Simulation summary

WC predicts that Ti4CrAlN2 (titanium chromium aluminum nitride) [P-6m2] has a DOS near EF (about ±0.2 eV) of 0.643 states/eV per atom, a DOS spin polarization near EF of 0.56 % and a highest spin moment of any atom of 2.434 μB.
PBE gives δ2-MoN a DOS near EF (about ±0.2 eV) of 0.838 states/eV per atom, a mean Fermi speed of 3.583 10⁵ m/s, a Hill-averaged shear modulus GH of 118.7 GPa, a VRH Young's modulus of 318.8 GPa, an elastic stiffness c11 of 545.5 GPa and an elastic stiffness c12 of 242.7 GPa. In experiments on MoN (P63mc), the shear modulus is 190 GPa (ultrasonic sound velocities).
r²SCAN predicts that a 2D sheet of SnSTe has a DOS near EF (about ±0.2 eV) of 0.257 states/eV per atom and a mean 2D Young's modulus of 33.79 N/m.
PBE gives MoP2 (molybdenum phosphide) [C2/m] (+2.25% shear strain between [010] and [001]) a DOS near EF (about ±0.2 eV) of 0.245 states/eV per atom, an E_strain of 2.001 meV per atom and a shear component of the stress tensor of 1.916 GPa.
LDA gives Sn4C3Ge [P3m1] (+1.5% uniaxial strain along [0001], other dimensions held) a DOS near EF (about ±0.2 eV) of 0.258 states/eV per atom.
SCAN predicts that MoW2NbC4 (molybdenum tungsten niobium carbide) [Pmm2] (on the lattice of CrW2NbC4) has a DOS near EF (about ±0.2 eV) of 0.326 states/eV per atom.
RPBE predicts that AgCuN (silver copper nitride) [P-6m2] has a DOS near EF (about ±0.2 eV) of 0.401 states/eV per atom and a mean Fermi speed of 5.285 10⁵ m/s.
PBE+D3(BJ) gives Sb2S2Te [I4/mmm] (remark: doubtful) a DOS near EF (about ±0.2 eV) of 0.126 states/eV per atom.
rev-vdW-DF2 predicts that Sn2SiC [R3m] has a DOS near EF (about ±0.2 eV) of 0.408 states/eV per atom and a mean Fermi speed of 6.941 10⁵ m/s.
r²SCAN predicts that Y3TiO6 (yttrium titanium oxide) [P-62m] (-1% biaxial strain in the (0001) plane) has a DOS near EF (about ±0.2 eV) of 0.408 states/eV per atom, a DOS spin polarization near EF of 84.80 %, a highest spin moment of any atom of 0.677 μB, an E_strain of 2.199 meV per atom and a mean in-plane normal stress in the tension-positive convention of -1.731 GPa.
PBE predicts that cubic Mn3Ga [Fm-3m] (+1.5% uniaxial strain along [110]) has a DOS near EF (about ±0.2 eV) of 0.911 states/eV per atom, a mean Fermi speed of 1.643 10⁵ m/s and a highest spin moment of any atom of 2.697 μB. Measurements on unstrained Mn3Ga (I4/mmm) find an ordered moment of 3 μB (powder, for Mn, neutron diffraction).
PBE gives KGdIr2Se6 (potassium gadolinium iridium selenide) [P4/mmm] a DOS near EF (about ±0.2 eV) of 0.789 states/eV per atom and a DOS spin polarization near EF of -3.01 %.